DFT results

In experiments on unstrained GeO8Zr3 (I-42m), the volume is 10.91 Å³/atom (diffraction). We ran rigid-ion Morse (force field) on GeO8Zr3 in Pmmm (under uniaxial strain of +2% in the [010] direction) and found that its volume is 12.2 Å³ per atom. When a 2D slab of ordered GeS0.5Se0.5 (-1% equibiaxial in-plane strain) is calculated with optB88-vdW, the ionization energy is 4.76 eV. We ran r2SCAN meta-GGA on NiAl2 intermetallic in P-3m1 and found that its formation energy is -0.31 eV per atom. We ran DFT (PBE) on Pb5STe4 in I4/mmm (at 1 GPa) and found that its volume is 33.1 Å³ per atom. When CuPt in P4/mmm is calculated with DFT (PBE), the density of states within about 0.2 eV of the Fermi level is 0.917 states/eV per atom. We ran vdW-DF-C09 on GeSi2N4 in P21/m (at 15 GPa) and found that its hole mass (harmonic mean over directions) is 1.041 m_e. When TaSnS2Te2 in P-6m2 is calculated with revTPSS, the calculated band gap is 0.00 eV. In experiments on BaZrO3 (Pm-3m), the formation enthalpy is -1779.4 kJ/mol. When cubic BaZrO3 in Pm-3m is calculated with rVV10 (remark: doubtful: it includes the strain energy of another functional's geometry), the formation energy is -3.56 eV per atom. We ran DFT (PBEsol) on O5SbTa in Pm and found that its mean distance from the Sb site to its 6 nearest neighbours is 1.982 Å. When V2WC3 (vanadium tungsten carbide) in I4/mmm is calculated with MACE-MPA-0 (machine-learned potential) (remark: without LO-TO splitting), the highest zone-center phonon is 640 cm⁻¹. When Sn5Si6 (tin silicide) in C2/c (8 GPa) is calculated with DFT (PBE), the density of states within about 0.4 eV of the Fermi level is 0.436 states/eV per atom. When NdAuPb intermetallic in P63mc is calculated with r2SCAN+D3(BJ), the magnetic moment is 1.14 μB per atom. We ran SevenNet-0 (machine-learned potential) on Fe2PtNi5 intermetallic in Pmmm and found that its formation energy is -0.04 eV per atom. We ran DFT (PBEsol) on La2ScAlO6 (lanthanum scandium aluminum oxide) in R-3 (under uniaxial strain of +0.5% in the [1-100] direction) and found that its volume is 11.9 Å³ per atom. We ran DFT-LDA on HgAl2S4 in Fd-3m (remark: without LO-TO splitting) and found that its highest zone-center phonon is 455 cm⁻¹. We ran DFT-LDA on chromic sulfide in R-3 (+2.4% strain along [0001], no Poisson relaxation) and found that its magnetic moment is 0.00 μB per atom. When HgCdSTe in P3m1 (+1.5% uniaxial strain along [11-20], other dimensions held) is calculated with Stillinger-Weber (force field), the energy relative to the unstrained cell is 1.448 meV/atom and the uniaxial stress, positive in tension is 1.075 GPa. We ran PW91 on a sheet of V2Te3S (remark: doubtful) and found that its work function is 4.89 eV. When ordered Zn2Sn0.5Si0.5O4 in F-43m is calculated with rigid-ion Morse (force field), the bulk modulus is 154 GPa. We ran DFT (PBEsol) on InKP2S7 in C2 (-2.25% (001) biaxial strain, out-of-plane dimension fixed) and found that its electron effective mass is 1.04 electron masses. We ran DFT (PBE) on SrPbTi2O6 (strontium lead titanium oxide) in P4/mmm (remark: doubtful) and found that its hole mass (harmonic mean over directions) is 1.465 m_e. When CGe3Si3Sn in Cm is calculated with PET-MAD-S 1.6 (machine-learned potential), the elastic Debye temperature is 415.5 K. When CsPtCoF6 (cesium platinum cobalt fluoride) in Imma is calculated with PBE+U, the magnetic moment is 0.31 μB per atom. We ran LDA (VWN) on W3Re in P4/mmm and found that its density of states within about 0.2 eV of the Fermi level is 0.664 states/eV per atom and its mean Fermi velocity is 5.547 10⁵ m/s.